Computed values

Task: estimate the MACE-MPA-0 (machine-learned potential) result for Na2Pt (P63/mmc) (+1.5% biaxial strain in the (10-10) plane, other dimensions held).
Answer: total energy per atom referenced to zero strain 1.338 meV atom⁻¹ and average in-plane normal stress (+ tensile, − compressive) 0.629 GPa

Q: What does DFT (LDA) give for monoclinic ordered Ga₁.₅Al₀.₅O₃ (Cm, no. 8) (remark: doubtful: it includes the strain energy of another functional's geometry)?
A: The formation energy from the elements is -2.51 eV per atom.

Q: What does PET-MAD-S 1.6 (machine-learned potential) give for hexagonal AgAl₄ (P6̄m2, no. 187) ((112̄0)-plane biaxial strain: -1%)?
A: The total energy per atom referenced to zero strain is 1.361 meV atom⁻¹ and the average in-plane normal stress (+ tensile, − compressive) is -1.305 GPa.

Task: estimate the DFT (r2SCAN) result for scheelite-type GeHfO₄ (10 GPa).
Answer: relative change in volume ΔV/V_0 -3.760 %

Q: What does hybrid DFT (HSE06) give for Pb2ZrTiO6 (Amm2) (+2.25% biaxial strain in the (001) plane)?
A: The calculated band gap is 3.32 eV.

Q: What does PBE0 give for rhombohedral ordered In₀.₆Ga₀.₂Al₀.₂As (R3m, no. 160)?
A: The calculated band gap is 1.22 eV.

Task: estimate the r2SCAN+rVV10 result for SbVS4 (P-6m2).
Answer: magnetization M 0.17 μ_B/atom

Q: What does DFT-PBE give for hexagonal Ni₆PSn₂ (P6̄2m, no. 189)?
A: The compression modulus is 143 GPa.

Q: What does DFT (LDA) give for triclinic AlGa₂O₆Sc (P1, no. 1) (+1.5% equibiaxial strain in (100), other strain components zero)?
A: The conduction-band effective mass is 0.34 m₀.

Task: estimate the PET-OMAD-S (machine-learned potential) result for monoclinic AgNb₃ (P2/m, no. 10).
Answer: Voigt–Reuss–Hill shear modulus 42.10 GPa, Young's modulus (Voigt–Reuss–Hill average) 115.5 GPa, isotropic Poisson ratio (VRH) 0.371, aggregate compressional wave velocity V_P 4.707 km/s, speed of sound (shear waves, polycrystal) 2.130 km/s and Debye temperature from elastic constants 276.5 K

Task: estimate the LAK result for orthorhombic Si₂TiV (Cmmm, no. 65) (8 GPa).
Answer: DOS(E_F) 0.563 states/eV per atom

Task: estimate the PET-OMat-S (machine-learned potential) result for rhombohedral ordered Ga₀.₅Al₀.₅N (R3̄m, no. 166).
Answer: compression modulus 214 GPa

Q: What does DFT-PBEsol give for Cd5HgS6 (P3m1)?
A: The formation energy from the elements is -0.57 eV per atom.

Task: estimate the rSCAN result for W2Mo3 (R-3m) (at 5 GPa).
Answer: cell volume per atom 15.9 Å^3/atom

Task: estimate the PET-OMAD-S (machine-learned potential) result for Mo6GaSb (Pm-3).
Answer: formation energy from the elements -0.08 eV per atom

Q: What does DFT (r2SCAN) give for YLuAl2O6 (I-42m)?
A: The formation energy from the elements is -3.62 eV per atom.

Task: estimate the DFT-PBEsol result for GaNbC2 (P63mc).
Answer: a 3.455 Å, c-axis lattice parameter 10.29 Å, volumetric mass density 5.826 g/cm3 and average nearest-neighbor distance 2.024 Å

Task: estimate the DFT (LDA) result for LiVS2 (C2/m).
Answer: magnetization M 0.00 μ_B/atom

Task: estimate the HSE06@PBE result for a nanosheet of GeSe (in-plane uniaxial ε = +1.6%, ⊥ shortest lattice translation, other dimensions kept constant) (remark: doubtful).
Answer: VBM depth below vacuum 6.49 eV

Q: What does DFT-PBEsol give for cubic perovskite BiAlO3 (Pm-3m) (at 2 GPa)?
A: The a is 3.742 Å, the volumetric mass density is 8.999 g/cm3, the average nearest-neighbor distance is 2.026 Å, the shortest Bi nearest-neighbour distance is 2.646 Å, the first-shell Bi bond distance (max.) is 2.646 Å and the relative change in volume ΔV/V_0 is -0.949 %.
Experiment gives BiAlO3 (perovskite, R3c) at ambient pressure a density of 8.201 g/cm³ (from unit-cell volume).

Task: estimate the PET-OMAD-S+D3(BJ) (machine-learned potential) result for tetragonal Cu₄S₄Ti (I4̄2m, no. 121) ((001)-plane biaxial strain: -3%).
Answer: total energy per atom referenced to zero strain 10.99 meV atom⁻¹ and average in-plane normal stress (+ tensile, − compressive) -3.756 GPa

Q: What does hybrid DFT (HSE06) give for a sheet of CdI2?
A: The calculated band gap is 3.52 eV.

Task: estimate the DFT (LDA) result for rhombohedral ordered LiZnP₀.₅As₀.₅ (R3m, no. 160) ((0001)-plane biaxial strain: +3.6%).
Answer: calculated smallest direct gap 0.470 eV

Task: estimate the DFT-PBEsol result for α-PbO2-type GeO₂.
Answer: ε_s 14.1
In experiments on GeO2 (P42/mnm), the static permittivity is 14.5 (single crystal, in the basal plane, infrared reflectance).